Computed values

Q: What does r²SCAN give for Hg2Zn3SSe4 [R3m] (+1.2% biaxial strain in the (11-20) plane)?
A: The minimum optical phonon frequency ω_min at the Γ point (imaginary modes negative) is 17.42 cm-1.

Task: estimate the PET-MAD-S 1.6 (machine-learned potential) result for MgZnO₂ [C2/m, #12] (external pressure of 10 GPa).
Answer: average lattice thermal conductivity at 300 K 13.21 W m⁻¹ K⁻¹ and average κL at 300 K (isotopically pure) 13.56 W m⁻¹ K⁻¹

Q: What does HSE06 give for LaRhGe [P4/nmm] (remark: without LO-TO splitting)?
A: The top zone-centre optical mode is 234 cm-1.

Experimentally, Nb (Im-3m) has a resistivity of 12.5 μΩ cm (273.15 K, high purity).
Task: estimate the r²SCAN result for Nb [Fd3̄m, #227].
Answer: bulk resistivity at room temperature 39.7 μΩ·cm

Task: estimate the HSE06 result for CaCdCu₄O₆ [Pmm2, #25] (+1.5% (100) biaxial strain).
Answer: mean atomic volume 12.4 Å³ per atom

Task: estimate the WC result for NaCd2GaO4 [I-42m] (remark: doubtful: it relaxed to a cell whose proportions differ from the given one's by over 8%).
Answer: calculated energy gap 0.91 eV

Task: estimate the PBEsol result for Cd₅ZnSSe₅ [R3, #146].
Answer: mean atomic volume 26.5 Å³ per atom

Task: estimate the r²SCAN result for CdInPSe [R3m, #160].
Answer: cell length a 4.230 Å, lattice constant c 21.06 Å, crystallographic density Dx 5.148 g/cm³, mean nearest-neighbor separation 2.573 Å, shortest P–neighbor distance in the first coordination shell 2.540 Å and first-shell P bond distance (max.) 2.558 Å

Q: What does HSE12 give for LaPdAl4Ge2 [R-3m]?
A: The calculated energy gap is 0.00 eV.

Task: estimate the PBEsol result for Ta₄CuNiAl₄ [Amm2, #38].
Answer: Debye temperature from elastic constants 365.1 K

Task: estimate the PBEsol result for CaMgO₂ [Pmmn, #59] (+2.4% (001) biaxial strain, out-of-plane dimension fixed).
Answer: minimum optical phonon frequency ω_min at the Γ point (imaginary modes negative) -57.30 cm-1, mean electronic dielectric constant ε∞ 3.697 and directionally averaged long-wavelength refractive index 1.923

Q: What does PBEsol give for YZrTi₂P₂ [I4mm, #107]?
A: The stiffness matrix element C33 is 247.9 GPa, the stiffness matrix element C44 is 89.99 GPa, the Poisson's ratio from the Hill-averaged bulk and shear moduli is 0.247, the longitudinal sound velocity vl (polycrystalline) is 6.605 km s⁻¹, the polycrystalline transverse sound velocity is 3.830 km s⁻¹ and the Debye temperature from elastic constants is 491.4 K.

Task: estimate the HSE06+BSE result for Mg₂YNbO₆ [R3, #146].
Answer: EB of the lowest-lying direct exciton 1.152 eV, lowest dipole-allowed exciton energy 4.288 eV and refractive index at 589 nm including excitonic effects 2.131

Task: estimate the r²SCAN+SOC result for Hf4NbMoC6 [C2/m].
Answer: DOS within ~0.4 eV of EF 0.251 states/eV per atom

Task: estimate the PET-OMat-S (machine-learned potential) result for YPt3B2 [P6/mmm].
Answer: mean atomic volume 14.2 Å³ per atom

Q: What does WC give for Sc₂GaAlN₄ [P4/mmm, #123] (remark: doubtful: the gap is so narrow that the bands may be inverted)?
A: The orientationally averaged effective hole mass (harmonic average) is 0.253 m_0.

Task: estimate the HISS result for Ga₆Sb₃Se₂S [C2/m, #12].
Answer: DOS within ~0.4 eV of EF 0.286 states/eV per atom

Task: estimate the HSE06+D3(BJ) result for Hg₃Bi₂I₂ [P1̄, #2].
Answer: calculated energy gap 0.00 eV

Q: What does HSE06 give for LiSrSb [P4/nmm, #129]?
A: The calculated minimum vertical band gap is 1.271 eV.

When unstrained BiSBr (Pnma) is measured, the volume is 26.00 Å³/atom (diffraction).
Q: What does HSE06+D3 give for BiSBr [P2₁/m, #11] (+1.6% (100) biaxial strain)?
A: The mean atomic volume is 31.3 Å³ per atom.

Q: What does MACE-MPA-0 (machine-learned potential) give for Fe₆AlGe [P4/mmm, #123]?
A: The stiffness matrix element C44 is 116.3 GPa, the Poisson's ratio from the Hill-averaged bulk and shear moduli is 0.348, the longitudinal sound velocity vl (polycrystalline) is 5.677 km s⁻¹, the polycrystalline transverse sound velocity is 2.744 km s⁻¹ and the Debye temperature from elastic constants is 400.9 K.

Task: estimate the vdW-DF-C09 result for CuAu2In [P4/mmm].
Answer: formation energy from the elements -0.08 eV atom⁻¹

Q: What does HSE06+BSE give for RbK2NaBr4 [P2/m] (-1.5% biaxial strain in the (001) plane)?
A: The refractive index at 589 nm including excitonic effects is 1.831.

Q: What does PBEsol give for Co3Al2Ge [Cmmm] (on the lattice of Co3Ga2Ge)?
A: The magnetic moment per atom is 0.22 μB/atom.

Q: What does r²SCAN+rVV10 give for CsCdTlCl₆ [P312, #149]?
A: The formation energy from the elements is -1.44 eV atom⁻¹.

Task: estimate the r²SCAN result for MoRh [Cmmm, #65].
Answer: crystallographic density Dx 11.40 g/cm³, mean nearest-neighbor separation 2.729 Å, cell length a 3.856 Å, lattice constant b 3.862 Å, lattice constant c 3.892 Å and average distance from the Mo site to its first coordination shell 2.736 Å

Task: estimate the HSE06 result for Na₃TaSeS₃ [Cm, #8].
Answer: GH 6.61 GPa, Hill-averaged Young's modulus 18.07 GPa, frequency of the highest optical mode at Γ in the computed cell 433.0 cm-1, energy of mixing ΔE_mix (reference states: Na₃TaS₄ and Na₃TaSe₄, both in space group I4̄2m) 0.234 meV/atom, Poisson's ratio from the Hill-averaged bulk and shear moduli 0.368 and longitudinal sound velocity vl (polycrystalline) 3.243 km s⁻¹

Task: estimate the PBEsol result for PdPtNi₂ [P4/mmm, #123].
Answer: magnetic moment per atom 0.52 μB/atom

Q: What does PBEsol give for Ga₆Si₅ [R3̄c, #167] (at the lattice parameters of Al₆Si₅) (remark: without LO-TO splitting)?
A: The top zone-centre optical mode is 398 cm-1.

Q: What does HSE06 give for ZnY₂ScN [P4/mmm, #123] (remark: doubtful: it includes the strain energy of another functional's geometry)?
A: The formation energy from the elements is -0.95 eV atom⁻¹.

Q: What does AM05 give for Nb₂InB₂ [Cmmm, #65]?
A: The formation energy from the elements is -0.45 eV atom⁻¹.

Task: estimate the vdW-DF3-opt2 result for YAu₅As [P4/mmm, #123].
Answer: DOS within ~0.2 eV of EF 0.425 states/eV per atom